formula  symmetry  system  method  B0 [GPa]  measured
Zr2HgC  #194  -  r²SCAN  128  -
MnB4  #14  -  PBE  275  bulk modulus 254 GPa (monoclinic, Peierls-distorted, synchrotron powder X-ray diffraction in diamond anvil cell)
hexagonal Y3Si5  -  -  PBE  79  -
LaSc4Al5  R-3m  no spin  r²SCAN  71  -